Calculated properties

TiNbO4 [I41md] / GGA-PBE / atomic volume 11.4 Å³ per atom
hexagonal Co3Ti3Ge2Si [P-6, No. 174], under an applied pressure of 4 GPa / GGA-PBEsol / lattice parameter along the a axis 5.988 Å / c-axis lattice parameter 3.703 Å / theoretical density 7.131 g/cc / average distance from each atom to its closest neighbor 2.381 Å / minimum first-shell distance around Ge 2.344 Å / longest Ge–X distance (X = first-shell neighbor) 2.612 Å
tetragonal perovskite ZrSrO3, uniaxially strained by -0.8% along [001] / rigid-ion Morse (force field) / atomic volume 14.1 Å³ per atom; vs lab value: unstrained ZrSrO3 (Pnma): volume = 13.79 Å³/atom (diffraction)
Sn2ZrTiO6 [P4mm] / GGA-PBEsol (remark: without LO-TO splitting) / ω_max(Γ) 826 cm^-1
monoclinic Pt2GeSi [Pm, No. 6], under an applied pressure of 6 GPa / GGA-PBEsol / density of states within about 0.4 eV of the Fermi energy 0.248 states/eV per atom
GeBi2S2Te2, 2D sheet, in-plane uniaxial ε = +1.6%, ⊥ shortest lattice translation / GGA-PBEsol (remark: without LO-TO splitting) / ω_max(Γ) 236 cm^-1
tetragonal NbPb2YO6 [P4/mmm, No. 123] / mBJ (remark: doubtful) / mh* (harmonic average over directions) 0.788 m_e
orthorhombic ZrHfO4 [Pmmn, No. 59], under an applied pressure of 4.5 GPa / GGA-PBE (remark: doubtful) / mh* (harmonic average over directions) 1.138 m_e
tetragonal CuNaSe [P4/nmm, No. 129], uniaxially strained by +2% along [110] / GGA-PBEsol (remark: without LO-TO splitting) / ω_max(Γ) 197 cm^-1
trigonal Al2YScO6 [P-3m1, No. 164], under an applied pressure of 2.5 GPa / GGA-PBEsol / mh* (harmonic average over directions) 1.157 m_e
delta-MoN [P6_3mc, No. 186], uniaxially strained by +0.75% along [0001] / PET-MAD-S 1.6 (machine-learned potential) / atomic volume 10.1 Å³ per atom; vs lab value: unstrained MoN (P63mc): volume = 10.01 Å³/atom (diffraction)
monoclinic CdCaBr4 [P2/m, No. 10], uniaxially strained by -3% along [001] / DFT-LDA / calculated minimum direct band gap 2.761 eV
NiPSe3 [C2/m] / rev-vdW-DF2 (remark: doubtful: the gap is so narrow that the bands may be crossed or inverted) / calculated minimum direct band gap 0.299 eV; vs lab value: optical gap = 1.2 eV
cubic CrLi3S4 [P-43m, No. 215] / BLYP / atomic volume 28.3 Å³ per atom
InGaAlP3 [P3m1], -1% biaxial strain in the (10-10) plane / GFN1-xTB (tight binding) / strain energy 1.900 meV per atom / mean in-plane stress (negative in compression) -1.335 GPa
trigonal Ti2S3Se [P3m1, No. 156] / DFT-LDA / ΔEf -1.55 eV/atom
tetragonal HgMnRbCsF6 [P4_2/mmc, No. 131] / PBE+U / CBM effective mass 0.52 m_e
orthorhombic Zr2PbSnO6 [Pmm2, No. 25], uniaxially strained by -0.75% along [010] / SevenNet-l3i5 (machine-learned potential) / strain energy 0.379 meV per atom / σ (uniaxial, tension positive) -1.053 GPa
monoclinic PbSiGe2 [P2, No. 3] / PET-OMat-S (machine-learned potential) / compression modulus 52 GPa
Ru2CoRh [Pmm2] / GGA-PBEsol (remark: not the ground state) / atomic volume 12.7 Å³ per atom
rhombohedral AlScO3 [R3c, No. 161] / DFT-LDA (remark: doubtful) / CBM effective mass 2.80 m_e
tetragonal GaIn2BaNaP4 [P-42m, No. 111], uniaxially strained by -4.5% along [001] / GGA-PBE / average lateral strain 1.454 %
WTe2, 2D sheet / optB86b-vdW / ionization energy 4.86 eV
cubic perovskite ZrBaO3, +0.8% equibiaxial strain in (110) / rigid-ion Morse (force field) / strain energy 1.981 meV per atom / mean in-plane stress (negative in compression) 2.644 GPa